DFT results

r2SCAN+rVV10 gives CNOF5 (space group P1) a crystal density of 2.15 g/cc, a decomposition energy (negative if stable) of 16 meV atom⁻¹ and a cohesive energy of 3.89 eV per atom.
r2SCAN predicts that LaPtSb3 (space group Pbcm, orthorhombic) has a net spin moment of 0.00 μB/atom.
Boltzmann equation in PET-MAD, on a structure that the potential relaxed and DFT didn't gives LiGa3N3H (space group P3m1, trigonal) (temperature: 300) a coherence (tunnelling) conductivity normalised to total κL at 300 K (BTE, MLIP force constants) of 0.28 %, a fraction of the scattering of heat-carrying phonons arising from four-phonon (4ph) processes at 300 K in a Boltzmann transport calculation with a machine learning interatomic potential (MLIP) of 5.5 %, a MFP below which phonons contribute 50% of κ_lat at 300 K (ML potential, BTE) of 141.6 nm, a BTE-calculated a-axis lattice thermal conductivity κL at T = 300 K using a machine learning potential (MLP) of 62.82 W/(m·K), a MLIP-based phonon thermal conductivity in the b direction at 300 K from Boltzmann transport theory of 62.82 W/(m·K) and a lattice contribution to the c-axis thermal conductivity at 300 K from Boltzmann transport theory with a machine learning potential (MLP) of 6.17 W/(m·K).
r2SCAN predicts that ScTc2 (space group Fd-3m) has a theoretical bandgap energy of 0.00 eV. In the lab, ScTc2 (P63/mmc) shows a band gap of 0 eV (a metal, no gap).
r2SCAN+rVV10 gives CdSiN2 (space group Pna21, orthorhombic) an E_f of -0.79 eV per atom.
r2SCAN+rVV10 predicts that PbAl6P6Te2S24 (001) (space group P1, triclinic) has a surface energy σ of 0.14 J m⁻².
HSE06+D3 predicts that KCdGaAs2 (space group Pnma) has a theoretical minimum direct energy gap of 0.46 eV, a crystal density of 5.10 g/cc and a decomposition energy (negative if stable) of 46 meV atom⁻¹.
r2SCAN+rVV10 gives KAl2GeAs (0001) (space group P-3m1, trigonal) a surface energy σ of 0.57 J m⁻².
PBEsol predicts that the (10-11) surface of Cr3N (space group P6322) (no spin) has a surface energy σ of 2.76 J m⁻².
r2SCAN+U gives FeTi2NbO8 (space group C2/m, monoclinic) a crystal density of 4.76 g/cc and a decomposition energy (negative if stable) of 30 meV atom⁻¹.
ensemble Monte Carlo (on r2SCAN's valleys corrected by HSE06) gives Zn6As2Se3 (space group I-4m2, tetragonal) (bands: hse06, direction: fastest, kelvin: 300, field: 100, length: 50) (remark: with imaginary phonons left out) a longitudinal electron mobility (∥ E, Monte Carlo) of 1100 cm² V⁻¹ s⁻¹.
r2SCAN gives Sc2BeB3 (space group P6/mmm, hexagonal) a bulk elastic modulus of 158 GPa.
the Boltzmann equation for a metal (on r2SCAN's electron-phonon coupling, with PBEsol's spin-orbit correction) gives LiMgTi2TaC2O3 (space group R3m, rhombohedral) (spin-orbit: if heavy) a ρph(300 K) from r2SCAN with any SOC correction of 37.76 micro-ohm cm, a smallest principal value of the phonon-limited resistivity tensor at 300 K of 25.19 micro-ohm cm, a ρ_max/ρ_min over crystal directions of 689.32, an electron MFP at 300 K (r²SCAN, incl. SOC correction if any) of 5.8 nm, a r2SCAN Drude scattering time τ of electrons at 300 K, including any SOC correction of 9.3 fs and a r2SCAN resistivity of a square wire of width 8 nm at 300 K, including any spin-orbit correction of 35.5 micro-ohm cm.
Boltzmann equation in r2SCAN+U gives Ag2MoO4 (space group Fd-3m) (temperature: 300) a r2SCAN+U BTE mode-averaged phonon linewidth normalized by frequency at 300 K of 15.63 %.
r2SCAN gives LiRh3Ge6 (10-11) (space group P-3m1, trigonal) a workfunction of 4.22 eV.
vdW-DF-cx gives Zr4TiTe4 (space group I4/m, tetragonal) a net spin moment of 0.00 μB/atom.